ScTaAlAs in Pmmn; PET-OMAD-S (machine-learned potential); volume per atom: 18.8 Å³ per atom
Ba2 O6 Sn1 Ti1 in Fm-3m, No. 225; DFT (PBE); volume per atom: 13.9 Å³ per atom
orthorhombic zinc silicon nitride in Pna21, No. 33; r2SCAN meta-GGA; volume per atom: 10.3 Å³ per atom
normal spinel magnesium gallate; SCAN; volume per atom: 10.3 Å³ per atom
α-Ti3C2Si, (0001) plane strained biaxially by +1.6%; DFT-LDA; volume per atom: 11.7 Å³ per atom [experiment: unstrained Ti3C2Si (P63/mmc): volume 11.96 Å³/atom (diffraction)]
P4 Tl1 Y3 in Pm-3m, No. 221; DFT-LDA; volume per atom: 21.8 Å³ per atom
Mg1 O2 Zn1 in R-3m, No. 166; SevenNet-0 (machine-learned potential); volume per atom: 9.9 Å³ per atom
C2 Hf1 N2 Zr3 in Cm, No. 8, (100) plane strained biaxially by +0.75%; PET-MAD-S 1.6 (machine-learned potential); volume per atom: 12.6 Å³ per atom
Ba1 O8 P2 V2 in P-3, No. 147; PBE+U; volume per atom: 16.3 Å³ per atom
Li1 O1 Rb1 S1 in P3m1, No. 156; PET-OMAD-S (machine-learned potential); volume per atom: 22.0 Å³ per atom
Au1 Cd1 Lu6 in Pm-3, No. 200; DFT (PBE); volume per atom: 25.9 Å³ per atom
rock-salt ScN in Fm-3m; DFT (PBE); volume per atom: 11.5 Å³ per atom [experiment: volume 11.39 Å³/atom (diffraction)]
Hf3 N4 Ti1 in R-3m, No. 166, (10-10) plane strained biaxially by +2.4%; PET-MAD-S 1.6 (machine-learned potential); volume per atom: 11.5 Å³ per atom
Sr in Fm-3m; SCAN; volume per atom: 56.2 Å³ per atom [experiment: volume 56.32 Å³/atom (diffraction)]
O9 Pb3 Sn1 Ti2 in P4/mmm, No. 123, under 3 GPa; DFT (PBEsol); volume per atom: 12.4 Å³ per atom
InGa3Se4 in P3m1; PBE+D3(BJ); volume per atom: 25.6 Å³ per atom
Mo1 S2 Te2 V1 in P3m1, No. 156; PBE+D3(BJ); volume per atom: 20.4 Å³ per atom
BaTiO3 in Amm2, -2.4% biaxial strain in the (100) plane; r2SCAN meta-GGA; volume per atom: 12.7 Å³ per atom [experiment: unstrained BaTiO3 (Amm2): volume 12.87 Å³/atom (diffraction)]
Hf3Zr3CN5 in Cm, +2% uniaxial strain along [100]; PET-MAD-S 1.6 (machine-learned potential); volume per atom: 12.1 Å³ per atom
Mo1 O6 Te1 in P4/mmm, No. 123; DFT (PBE); volume per atom: 14.7 Å³ per atom
L11 NiCu, (0001) plane strained biaxially by -2%; PET-OMat-S (machine-learned potential); volume per atom: 10.9 Å³ per atom
W4N3 in I4/mmm; AM05; volume per atom: 10.9 Å³ per atom
δ-molybdenum mononitride in P63mc, No. 186, uniaxially strained by +3.6% along [0001]; DFT (PBEsol); volume per atom: 10.0 Å³ per atom [experiment: unstrained MoN (P63mc): volume 10.01 Å³/atom (diffraction)]
cubic BaZrO3 in Pm-3m, started as R3m; rigid-ion Morse (force field); volume per atom: 14.8 Å³ per atom [experiment: volume 14.73 Å³/atom (diffraction)]